Simulation summary

Formula, Symmetry, Case, Functional, Remark, ω_max(Γ) [1/cm], measured
WTe2, -, "ultrathin sheet, in-plane uniaxial ε = +1.6%, ⊥ shortest lattice translation, other dimensions kept constant", DFT-PBEsol, without LO-TO splitting, 247, -
wurtzite CdS, "P63mc, No. 186", "ε_biax = +2.4% in the (0001) plane, all other strains zero", DFT-PBEsol, without LO-TO splitting, 278, "CdS (F-43m): highest zone-centre phonon = 246 cm⁻¹ (film, 4.1 nm, 100 K, in situ resonant Raman)"